DFT results

When trigonal Pb3HfZrSnO9 (P3m1) is calculated with r2SCAN+rVV10, the calculated VBM–CBM gap is 3.48 eV.
We ran DFT-PBEsol on Hf5NbN6 (C2/m) (+1% uniaxial strain along [100]) and found that its longest N–X distance (X = first-shell neighbor) is 2.289 angstrom and its mean transverse strain ε_trans is -0.254 %.
We ran DFT-PBEsol on α-Ga4GeO8 (C2/m) ((010)-plane biaxial strain: -2%) and found that its cell volume per atom is 10.7 Å³ per atom. Experimentally, unstrained Ga4GeO8 (C2/m) has a volume of 10.84 Å³/atom (diffraction).
We ran DFT-PBEsol on alpha-Ti (P63/mmc) and found that its theoretical density is 4.778 g/cc, its average nearest-neighbor distance is 2.836 angstrom, its a-axis lattice constant is 2.896 angstrom, its c-axis lattice parameter is 4.582 angstrom and its average nearest-neighbor distance at the 12-coordinate Ti site is 2.866 angstrom. In the lab, it shows a density of 4.5 g/cm³ (wire) and a = 2.95, c = 4.681 Å (α (hcp), XRD).
When tetragonal titanium tantalum oxide (TiTaO4) (P-4m2) is calculated with DFT-PBEsol, the a-axis lattice constant is 3.459 angstrom, the c-axis lattice parameter is 5.047 angstrom, the theoretical density is 8.053 g/cc, the average nearest-neighbor distance is 1.977 angstrom, the minimum first-shell distance around Ti is 1.987 angstrom and the longest Ti–X distance (X = first-shell neighbor) is 1.987 angstrom.
We ran DFT-PBEsol on monoclinic scandium gallium nitride (ScGa2N3) (Cm) and found that its average nearest-neighbor distance at the 4-coordinate Sc site is 2.057 angstrom.
When monoclinic indium gallium aluminum nitride (InGa3Al2N6) (Pm) is calculated with DFT-r2SCAN, the cell volume per atom is 11.7 Å³ per atom.
When Mn2CoNiGe2 (P-6m2) (-1% biaxial strain in the (0001) plane) is calculated with rev-vdW-DF2, the density of electronic states g(E) within roughly 0.2 eV on either side of the Fermi level is 0.781 states/eV per atom, the near-EF spin polarization is -20.39 %, the maximum atom-resolved spin moment is 2.557 Bohr magnetons, the energy relative to the unstrained structure is 3.308 meV per atom and the avg. in-plane stress (+ = tension) is -4.072 GPa.
When InSc2AlN4 (P-4m2) (+1.5% biaxial strain in the (001) plane, other dimensions held) is calculated with r2SCAN0, the calculated smallest valence-to-conduction band gap at the same k-point is 3.834 eV.
We ran revPBE on rock-salt gallium mononitride and found that its cell volume per atom is 9.9 Å³ per atom. Experiment gives GaN (P63mc) a volume of 11.52 Å³/atom (diffraction).
We ran DFT-PBE on CdZn5S5Se (P3m1) (+1.6% biaxial strain in the (10-10) plane) and found that its energy relative to the unstrained structure is 3.683 meV per atom and its avg. in-plane stress (+ = tension) is 1.789 GPa.
When fluorite-type cobalt disilicide is calculated with PET-OMat-S (machine-learned potential), the VRH shear modulus G is 79.46 GPa, the VRH Young's modulus is 207.5 GPa, the stiffness matrix element C11 is 253.6 GPa, the stiffness matrix element C12 is 139.9 GPa, the stiffness matrix element C44 is 99.45 GPa and the ν_VRH is 0.306. In experiments on it, the Young's modulus is 160 GPa, the C11 is 225 GPa (single crystal, 298 K, ultrasonic), the C12 is 138 GPa (single crystal, 298 K, ultrasonic) and the C44 is 84 GPa (single crystal, 298 K, ultrasonic).
We ran PET-MAD-S 1.6 (machine-learned potential) on GaAlN2 (Cm) and found that its formation energy per atom is -1.16 eV/atom.
We ran DFT (LDA) on tetragonal Cs2SnGeBr6 (P4/m) ((100)-plane biaxial strain: +2.4%) and found that its mh* (harmonic average over directions) is 0.051 m₀.
When monoclinic indium gallium aluminum arsenide (InGaAlAs3) (Cm) is calculated with GFN1-xTB (tight binding), the lowest q = 0 optical phonon frequency ν_opt (minus sign if imaginary) is 20.22 1/cm.
When monoclinic indium gallium aluminum phosphide (InGaAlP3) (Cm) ((100)-plane biaxial strain: +1.6%) is calculated with DFT-r2SCAN, the cell volume per atom is 22.5 Å³ per atom.